Calculated properties

Q: What does PBEsol give for K2OsCl4Br2 (Imm2)?
A: The ΔEf is -1.13 eV per atom.

Task: estimate the PBEsol result for Hf2CN (R-3m) (-3% biaxial strain in the (0001) plane).
Answer: calculated electronic band gap 0.00 eV

Task: estimate the HSE06@PBE result for LiAlO2 (P41212).
Answer: calculated electronic band gap 6.44 eV

Task: estimate the RPBE+D3 result for Li3PS4 (I-42m) (+2% [110] uniaxial strain).
Answer: calculated electronic band gap 2.88 eV

Q: What does PET-OMat-S (machine-learned potential) give for CCr4NSn2 (P-3m1)?
A: The mean atomic volume is 13.0 A^3/atom.

Task: estimate the PBE+D3(BJ) result for ordered Ta0.25Nb0.75S2 (P2/m) (ε_biax = +2% in the (001) plane).
Answer: near-Fermi-level density of states (DOS, window half-width ≈ 0.4 eV) 0.517 states/eV per atom, strain energy 8.305 meV atom⁻¹ and average in-plane stress (tensile positive) 3.562 GPa

Q: What does PET-MAD-S 1.6 (machine-learned potential) give for InO8PSi2 (I-4m2) (remark: without LO-TO splitting)?
A: The highest-frequency Γ mode without LO–TO splitting is 1140 cm⁻¹.

Task: estimate the PBE result for a two-dimensional crystal of MgS2Sn (uniaxial Δa/a0 = +4%, with a the shortest lattice vector) (remark: doubtful).
Answer: directional harmonic mean hole mass ⟨1/mh*⟩⁻¹ 1.363 m_0

Q: What does PBE+D3(BJ) give for AgAlPCl (R3m)?
A: The ΔEf is -0.41 eV per atom.

Q: What does LDA give for pyrochlore La2O7Ti2 (+0.5% [110] uniaxial strain)?
A: The strain energy is 0.257 meV atom⁻¹ and the tension-positive uniaxial stress is 1.310 GPa.

Q: What does PBE give for Cu3S2Se2Ta (Cmm2) (ε_biax = -1% in the (001) plane)?
A: The strain energy is 1.444 meV atom⁻¹ and the average in-plane stress (tensile positive) is -0.982 GPa.

Q: What does PBE give for SrCuF3 (P2/m)?
A: The crystallographic density Dx is 3.212 g/cm³, the average nearest-neighbor distance is 2.043 Å, the cell parameter a is 4.672 Å, the cell parameter along the b axis is 3.987 Å, the unit-cell edge length c is 6.071 Å and the lattice parameter β (conventional cell) is 107.9 deg.

Q: What does PBE give for HfCo2Cu (P3m1)?
A: The near-Fermi-level density of states (DOS, window half-width ≈ 0.2 eV) is 0.882 states/eV per atom, the Fermi-surface average of vF is 2.798 10⁵ m/s, the near-EF spin polarization is -42.16 % and the largest on-site spin moment is 1.751 μ_B.

Task: estimate the LDA result for HfO9Pb3Ti2 (Cmmm) (under 4 GPa).
Answer: cell parameter a 5.548 Å, cell parameter along the b axis 16.64 Å, unit-cell edge length c 3.950 Å, crystallographic density Dx 9.472 g/cm³, average nearest-neighbor distance 2.067 Å and shortest Hf nearest-neighbour distance 1.975 Å

Q: What does r²SCAN give for ordered AlP0.25As0.75 (Pmm2) (ε_biax = +0.75% in the (001) plane)?
A: The d_max from Al to its first coordination shell is 2.470 Å and the ε⊥ (normal to the (001) plane) is -0.726 %.

Q: What does PET-MAD-S 1.6 (machine-learned potential) give for TaNbC2 (C2/m) (C2/m order)?
A: The bulk modulus K is 236 GPa.

Q: What does PBE+D3(BJ) give for ordered InSe0.75S0.25 (P3m1) (P3m1 atomic arrangement with 17% mixed pairs)?
A: The cell parameter a is 3.995 Å, the unit-cell edge length c is 16.44 Å, the crystallographic density Dx is 5.323 g/cm³ and the average nearest-neighbor distance is 2.628 Å.

Q: What does CHGNet 0.3.0 (machine-learned potential) give for VRuO4 (Cmmm) (+1% biaxial strain in the (001) plane) (remark: doubtful: it relaxed to a cell whose proportions differ from the given one's by over 8%)?
A: The mean atomic volume is 10.8 A^3/atom.

Task: estimate the PBEsol result for zinc-blende GaP.
Answer: VRH Poisson's ratio 0.240, empirical-model Hv 8.036 GPa, longitudinal wave velocity of the polycrystalline aggregate 6.113 km s⁻¹, transverse sound velocity vt of the polycrystalline aggregate 3.576 km s⁻¹ and θD from the mean sound velocity 434.3 K
Experimentally, it has a Poisson's ratio of 0.305 (298 K), a Knoop hardness of 9.45 GPa (25 g load, varies by ±1550 MPa with indenter orientation), a longitudinal speed of sound of 6.3 km/s, a transverse speed of sound of 3.75 km/s and a Debye temperature of 445 K (cubic, 300 K).

Task: estimate the LAK result for SSe5Sn3 (R3) (ε_biax = +0.75% in the (0001) plane).
Answer: calculated Eg (direct) 1.284 eV
Experimentally, unstrained SSe5Sn3 (alloy, P-3m1) has an optical gap of 1.41 eV (300 K, piezoreflectance).

Task: estimate the PBE result for AlLiSe2 (R3m).
Answer: electron effective mass 0.18 m_0

Q: What does PBEsol give for Mg2PBr (P-6m2) (+3% shear strain between [1-100] and [11-20]) (remark: doubtful: differences from other cells or methods may come from unequal k-meshes, smearings or other settings)?
A: The electron effective mass is 0.23 m_0.

Task: estimate the PBE+D3(BJ) result for WMoP2Br2 (P-6m2) (at 4 GPa).
Answer: (V − V0)/V0 -4.671 %

Q: What does PBEsol give for P4Zn (P41212)?
A: The directional harmonic mean hole mass ⟨1/mh*⟩⁻¹ is 0.528 m_0.